First-principles data

monoclinic HgCd2Se3 (space group Cc); r2SCAN+rVV10; net moment 0.00 μB/atom
rhombohedral Y4As3 (space group R-3m); r2SCAN+D4; exfoliation energy 106.84 meV/Å²
inverse Heusler Fe2CoSi (space group F-43m), (110) surface plane; RPBE (remark: on (110), next to Co and Fe); barrier to splitting gaseous N2 in RPBE 1.69 eV; barrier to splitting adsorbed N2 in RPBE 2.06 eV; transition-state energy for splitting N2 in RPBE 1.69 eV
tetragonal ScHf2Sb (space group I-4); r2SCAN+rVV10; net moment 0.00 μB/atom
orthorhombic Sr2Pt3Al5 (space group Ibam); r2SCAN; volume 19.8 Å³/atom
tetragonal LiNi2P2 (space group I4/mmm); r2SCAN; bulk modulus 132 GPa
orthorhombic tin tungstate; r2SCAN; bulk modulus 82 GPa; vs experiment: bulk modulus 73.6 GPa (synchrotron powder XRD in a diamond-anvil cell)
tetragonal Ni2AlSi3 (space group P-4m2); r2SCAN; shear modulus 86 GPa; Young's modulus 220 GPa
orthorhombic K2CuNbSe4 (space group Fddd); r2SCANh; net moment 0.00 μB/atom
double perovskite Sr2MgUO6; r2SCAN; bulk modulus 120 GPa
Ga2Se3 (space group P61); the study of doping limits (r2SCAN, against HSE06's band edges); n-type doping limit below the conduction-band bottom 0.05 eV; p-type doping limit above the valence-band top -0.07 eV
langasite-type La3Ga5ZrO14; HSE06; theoretical least direct gap 5.66 eV; theoretical band gap with spin-orbit coupling 5.58 eV; density 5.82 g/cm³; energy above competing phases -1 meV/atom
4H hexagonal perovskite barium rhodate, (10-10) surface plane; r2SCAN; work function 3.45 eV
orthorhombic Cs2Ag2TiTe4 (space group C222); r2SCAN+rVV10; energy of formation -0.87 eV/atom
monoclinic silver zinc phosphate (space group P2_1/c), (100) surface plane; r2SCAN; surface energy 0.56 J/m2
orthorhombic Hg2ZnS3 (space group Cmc2_1); HSE06; theoretical band gap 1.29 eV
tetragonal ZrSn2O6 (space group P4_2/mnm); r2SCAN; theoretical least direct gap 3.21 eV
orthorhombic PrMoN2 (space group Pnma); r2SCAN; bulk modulus 146 GPa
orthorhombic Ti3Se (space group Cmcm), Al interstitial defect (Al_i); r2SCAN (remark: with one Se atom pushed out of its site); voltage for one added Al atom -0.59 V; volume that one added Al atom takes up 22.9 Å³
hexagonal Ca2Al3Si (space group P6/mmm); r2SCAN; net moment 0.00 μB/atom
K2ZnGe2O6 (space group C2221), (110) surface; r2SCAN; surface energy 0.64 J/m2
GeSe2 (space group Fdd2); DD-r2SCANH with spin-orbit coupling; theoretical band gap 2.80 eV; vs experiment: GeSe2 (amorphous): optical gap 2.2 eV (optical absorption)
hexagonal sodium antimonide (space group P6_3/mmc); r2SCAN, harmonic; lowest optical phonon at Γ (negative if imaginary) by r2SCAN 47 cm⁻¹; highest phonon at Γ without the LO shift by r2SCAN 203 cm⁻¹; lowest phonon among the waves that double the cell (negative if imaginary) by r2SCAN 31 cm⁻¹; most imaginary phonon (negative, or 0 if there is none) by r2SCAN -15 cm⁻¹; top of the phonon spectrum by r2SCAN 217 cm⁻¹
monoclinic LiCa7V8O16 (space group C2/m); r2SCAN; density 4.42 g/cm³; energy above competing phases 41 meV/atom; cohesive energy 5.78 eV/atom; states at Fermi level 0.36 per eV per atom